First-principles data

| Compound | Space group | Method | Volume [Å³ per atom] | experimental value |
|---|---|---|---|---|
| CrB-type vanadium monoboride | - | rev-vdW-DF2 | 9.0 | volume = 9.16 Å³/atom (295 K, diffraction) |
| B₄Ti₃ | No. 71 | rev-vdW-DF2 | 9.6 | - |
| C15 HfZn₂ | - | rev-vdW-DF2 | 16.2 | volume = 16.34 Å³/atom (diffraction) |
| Al | Fm-3m | rev-vdW-DF2 | 16.5 | volume = 16.60 Å³/atom (diffraction) |